| Compound | Symmetry | Case | Theory | Remark | Result | experiment |
|---|---|---|---|---|---|---|
| MgP2TiS6 | C2 | sheet, 1 layer | r2SCAN | not the ground state | magnetic moment per atom 0.20 μB/atom | - |
| ZrGe2SiO8 | Cmmm | - | r2SCAN | - | theoretical energy band gap 2.87 eV | - |
| tetragonal Ti₂ZrCN₂ | I4mm | - | vdW-DF-cx | doubtful: it includes the strain energy of another functional's geometry | formation energy per atom -1.62 eV/atom | - |
| (112̄0) hexagonal NbW₂CN₂ surface | P6̄m2 | 5.8 Å thick film | PBE | doubtful: it includes the strain energy of another functional's geometry | γ_surf 2.98 J m⁻² | - |
| zinc-blende GaAs | F-43m | (110) surface, 4.0 Å film | PBE+D3(BJ) | - | VBM depth below vacuum 5.18 eV | ionisation energy 5.4 eV (single crystal, (110) face, cleaved surface, photoelectric yield spectra) |
| monoclinic Ir₂GeSi | P2₁ | - | SevenNet-l3i5 (machine-learned potential) | without LO-TO splitting | ω_max(Γ) 464 cm^-1 | - |
| Al | - | (111)-oriented film, around 12 angstroms thick, outermost aluminum swapped out for tin | PBE | - | mean NN distance 2.855 angstrom; vertical distance between the top and bottom atoms 10.25 angstrom; substituent–host NN distance in the slab 3.229 angstrom | - |
| (112̄0) trigonal HgZnSeTe surface | P3m1 | 4.3 Å thick film | HSE06 | - | VBM depth below vacuum 6.11 eV | - |
| orthorhombic Mo₂CoNi | Pmmm | - | LDA | - | cell volume per atom 12.3 Å³/atom | - |
| (112̄0) trigonal MgZnO₂ surface | P3m1 | 8.2 Å thick film | HSE06@PBE | - | theoretical direct gap E_g,dir 3.793 eV | MgZnO2 (alloy, P63mc): band gap 4.5 eV (film) |
| monoclinic VSnS₄ | P2/m | - | PBE+D3(BJ) | - | cell volume per atom 19.5 Å³/atom | - |
| orthorhombic Fe₂Co₃PtNi₂ | Pmmm | Mn(Fe) (next to 4 Co, 4 Ni and 4 Pt), 25% Mn substitution | AM05 | - | mean density of states in a window of roughly ±0.4 eV centred on E_F 1.008 states/eV per atom; spin polarization P close to the Fermi level -31.30 %; total spin magnetic moment of the cell 23.85 μ_B; maximum local spin moment 3.093 μ_B | - |
| monoclinic SnGe₉ | Cm | P(Ge) (site 8 of 9), 1 of 27 replaced | r2SCAN | - | mean density of states in a window of roughly ±0.4 eV centred on E_F 0.133 states/eV per atom | - |
| rhombohedral Sn₄S₇Se | R3m | V(Sn)× (next to 6 S), 24-atom supercell | LDA | - | average outward displacement of the defect's nearest neighbors -0.022 angstrom; maximum host-atom displacement 0.111 angstrom | - |
| beta-NaFeO2-type MgSiN₂ | - | - | AM05 | doubtful: it includes the strain energy of another functional's geometry | formation energy per atom -1.31 eV/atom | - |
| tetragonal Sr₂ZrRuO₆ | I4/m | - | PBEsol | doubtful: the cell and its end members may not have kept one structure | mixing energy relative to SrRuO₃ and SrZrO₃ in the I4/mcm structure -15.29 meV atom⁻¹ | - |
| Cu3Sn | P63/mmc | (0001) surface, 4.3 Å film | WC | doubtful: it includes the strain energy of another functional's geometry | γ_surf 1.39 J m⁻² | - |
| hexagonal Cs₂Mg₂Br₃I₃ | P6̄m2 | V(Mg)×, 30-atom supercell | PBE+D3 | - | total spin magnetic moment of the cell 1.997 μ_B; maximum local spin moment 0.372 μ_B | - |
| (100) B19 TiPt surface | - | 6.9 Å thick film | MEAM (force field) | - | γ_surf 2.52 J m⁻² | - |
| (010) monoclinic HfTi₂NbN₄ surface | C2/m | 6.1 Å thick film | PBEsol | - | theoretical energy band gap 0.00 eV | - |
| monoclinic In₂AlGaO₆ | Cm | - | r2SCAN+rVV10 | - | theoretical energy band gap 2.44 eV | - |
| monoclinic BaSrTi₂O₆ | Pm | P(O) (site 4 of 4), 1 of 18 replaced | MACE-MPA-0 (machine-learned potential) | - | substitutional energy 7.25 eV | - |
| tetragonal WMoO₆ | P4mm | Ta(W), 1 of 4 replaced | LAK | doubtful: it includes the strain energy of another functional's geometry | substitutional energy -0.72 eV | - |
| monoclinic InGa₃Al₄N₈ | Pm | V(Al)× (site 1 of 4), 32-atom supercell | PBEsol | doubtful: the moment doesn't fit the electron count, so bands are partly filled on this k-mesh | theoretical largest energy gap near the Fermi level 1.366 eV; theoretical gap between the highest occupied and lowest unoccupied levels 0.000 eV | - |